At the MACE-MPA-0 (machine-learned potential) level, CaNi2As2 in No. 139 shows a formation energy of -0.67 eV per atom. According to PET-OMat-S (machine-learned potential), InGa3AlP5 in No. 160 has a formation energy of -0.40 eV per atom. At the PET-MAD-S 1.6 (machine-learned potential) level, Cd3Zn2Se4Te in No. 8 shows a formation energy of -0.75 eV per atom. According to PBE, Zr2VN3 in No. 164 has a formation energy of -1.44 eV per atom. According to PBE, cerussite (PbCO3) in Pnma has a formation energy of -1.43 eV per atom. Measurements on it find a formation enthalpy of -1.449 eV/atom (cerussite, 298.15 K). According to rev-vdW-DF2, Mn8Ru4Si3Ge in P-43m (remark: doubtful: it includes the strain energy of another functional's geometry) has a formation energy of -0.31 eV per atom. At the PET-OMAD-S (machine-learned potential) level, A15 Nb3Sn shows a formation energy of -0.22 eV per atom. Experiment gives NbSn0.3333 (alloy, Pm-3n) a formation enthalpy of -0.1678 eV/atom (298 K, Knudsen effusion mass spectrometry at high temperature). According to SevenNet-l3i5 (machine-learned potential), Mg2Zn2Si4P5N3 in No. 1 has a formation energy of -0.50 eV per atom. According to PBE, TiMoCo2Si2 in No. 31 has a formation energy of -0.69 eV per atom. At the LDA level, a 2D slab of Ga4TeSeS2 in No. 8 (1-layer) (remark: doubtful: it includes the strain energy of another functional's geometry) shows a formation energy of -0.51 eV per atom. According to PBEsol, NbW3 in No. 65 has a formation energy of -0.05 eV per atom. At the r2SCAN level, Sc2GeSiO7 in No. 8 shows a formation energy of -3.10 eV per atom. According to MACE-MPA-0 (machine-learned potential), Ga4Te3SSe2 in No. 1 has a formation energy of -0.47 eV per atom. According to LDA, GeBi2S2Te2 in R3m (remark: doubtful: it includes the strain energy of another functional's geometry) has a formation energy of -0.26 eV per atom. According to revTPSS, Pd3Pt2NiGe3 in No. 6 (remark: doubtful: it includes the strain energy of another functional's geometry) has a formation energy of -0.52 eV per atom. At the PBE level, scheelite-type PbWO4 in I41/a shows a formation energy of -2.01 eV per atom. As measured, it has a formation enthalpy of -1121 kJ/mol (tetragonal). According to SevenNet-0+D3(BJ) (machine-learned potential), InGaSSe in No. 160 has a formation energy of -0.58 eV per atom. According to optB88-vdW, WGeSi in No. 8 (remark: doubtful: it includes the strain energy of another functional's geometry) has a formation energy of 0.02 eV per atom. According to MACE-MPA-0 (machine-learned potential), HfTiCo2Sb2 in No. 160 has a formation energy of -0.64 eV per atom. According to TPSS, Mg3Si2GeP6 in No. 157 (remark: doubtful: it includes the strain energy of another functional's geometry) has a formation energy of -0.25 eV per atom. According to PET-OMat-S (machine-learned potential), YScIn2N4 in No. 25 has a formation energy of -0.78 eV per atom. At the PBE level, Mo2WFe3Ge2 in No. 25 shows a formation energy of 0.10 eV per atom. According to LDA, FeB4 in Pnnm has a formation energy of -0.22 eV per atom. At the PET-OMat-S (machine-learned potential) level, Ga2AlB2P5 in No. 160 shows a formation energy of -0.22 eV per atom. According to SevenNet-0+D3(BJ) (machine-learned potential), CdZnTe2 in No. 8 has a formation energy of -0.38 eV per atom. According to PET-OMat-S (machine-learned potential), a 2D slab of TiSnS4 in No. 12 (1-layer) (remark: doubtful: it includes the strain energy of another functional's geometry) has a formation energy of -0.77 eV per atom. According to r2SCAN, Cd2ZnS2Se in I-4m2 has a formation energy of -0.81 eV per atom. At the r2SCAN level, a sheet of Pb4Te3Se (remark: doubtful: it includes the strain energy of another functional's geometry) shows a formation energy of -0.42 eV per atom. According to LDA, a 2D slab of Sn2S3Se in No. 12 (1-layer) (remark: doubtful: it includes the strain energy of another functional's geometry) has a formation energy of -0.43 eV per atom. At the PBE+D3(BJ) level, CdHg3I5Br3 in Pmm2 shows a formation energy of -0.66 eV per atom. According to PBE, GaAl5PSb5 in No. 6 has a formation energy of -0.21 eV per atom. According to PBEsol, Cd5S4Te in No. 119 has a formation energy of -0.57 eV per atom.